Experiment gives unstrained MgAg3 (Pm-3m) a volume of 17.34 Å³/atom (diffraction).
Task: estimate the PBE result for L12 MgAg3 (Pm-3m) (-0.8% biaxial strain in the (001) plane).
Answer: volume 17.9 Å³/atom

In the lab, RuGa (Pm-3m) shows a volume of 13.64 Å³/atom (diffraction).
Task: estimate the r2SCAN result for B2 RuGa.
Answer: volume 13.5 Å³/atom

Task: estimate the PBE result for trigonal GaBP2 (P3m1, no. 156).
Answer: volume 16.3 Å³/atom

Task: estimate the optB88-vdW result for hexagonal LaAlSi (P-6m2, no. 187).
Answer: volume 23.3 Å³/atom

Task: estimate the PBEsol result for hexagonal Ta2VN3 (P-6m2, no. 187).
Answer: volume 10.0 Å³/atom

Task: estimate the LDA result for TiAgGa2 (P-6m2).
Answer: volume 15.5 Å³/atom

Q: What does MACE-MPA-0 (machine-learned potential) give for cubic TaMo3 (Pm-3m, no. 221)?
A: The volume is 17.0 Å³/atom.

Task: estimate the LDA result for chalcopyrite LiInTe2.
Answer: volume 30.9 Å³/atom

In experiments on Al (Fm-3m) at ambient pressure, the volume is 16.41 Å³/atom (diffraction).
Task: estimate the EAM (force field) result for Al (at 2.5 GPa).
Answer: volume 16.1 Å³/atom

Q: What does PBEsol give for tetragonal Ge2Sn (I41/amd, no. 141)?
A: The volume is 26.7 Å³/atom.

In the lab, unstrained ZnO (P63mc) shows a volume of 11.90 Å³/atom (293 K, diffraction).
Task: estimate the PET-OMAD-S (machine-learned potential) result for cubic ZnO (F-43m, no. 216) (+3% biaxial strain in the (111) plane).
Answer: volume 12.2 Å³/atom

In experiments on SrAg2Si2 (I4/mmm), the volume is 20.11 Å³/atom (diffraction).
Q: What does rev-vdW-DF2 give for tetragonal SrAg2Si2 (I4/mmm, no. 139)?
A: The volume is 20.4 Å³/atom.

Experiment gives LiF (Fm-3m) a volume of 8.17 Å³/atom (diffraction).
Q: What does r2SCAN give for LiF (Fm-3m)?
A: The volume is 7.8 Å³/atom.

Task: estimate the PBE result for tetragonal MgZn3Te4 (I-42m, no. 121).
Answer: volume 31.2 Å³/atom

Task: estimate the PBEsol result for trigonal YAlN2 (P3m1, no. 156).
Answer: volume 14.1 Å³/atom

In experiments on Zn (P63/mmc) at ambient pressure, the volume is 15.21 Å³/atom (diffraction).
Task: estimate the PBEsol result for hcp Zn (P63/mmc, no. 194) (at 12 GPa).
Answer: volume 12.9 Å³/atom

Task: estimate the PBEsol result for beta1-Ni3Si (-0.8% uniaxial strain along [111]).
Answer: volume 10.3 Å³/atom

Task: estimate the PBEsol result for CrB-type ScSi.
Answer: volume 17.6 Å³/atom

In experiments on MgTe (P63mc), the volume is 32.42 Å³/atom (diffraction).
Q: What does rSCAN give for wurtzite MgTe (P63mc, no. 186)?
A: The volume is 33.8 Å³/atom.

In experiments on CuZn (Pm-3m), the volume is 12.77 Å³/atom (diffraction).
Task: estimate the r2SCAN result for β-brass (CuZn) (Pm-3m, no. 221).
Answer: volume 12.4 Å³/atom

In the lab, unstrained SiO2 (P42/mnm) shows a volume of 7.79 Å³/atom (diffraction).
Q: What does PBEsol+D3(BJ) give for stishovite (SiO2) (P42/mnm) (+1% uniaxial strain along [110])?
A: The volume is 7.9 Å³/atom.

Measurements on YAu (Pm-3m) find a volume of 22.54 Å³/atom (diffraction).
Task: estimate the optB88-vdW result for B2 YAu (Pm-3m, no. 221).
Answer: volume 23.1 Å³/atom

Q: What does PBE give for RhCuAl2 (P4/mmm)?
A: The volume is 13.5 Å³/atom.

In experiments on unstrained GeTe (Fm-3m), the volume is 26.81 Å³/atom (diffraction).
Task: estimate the r2SCAN result for alpha-GeTe (R3m) (-2% uniaxial strain along [1-100]).
Answer: volume 27.8 Å³/atom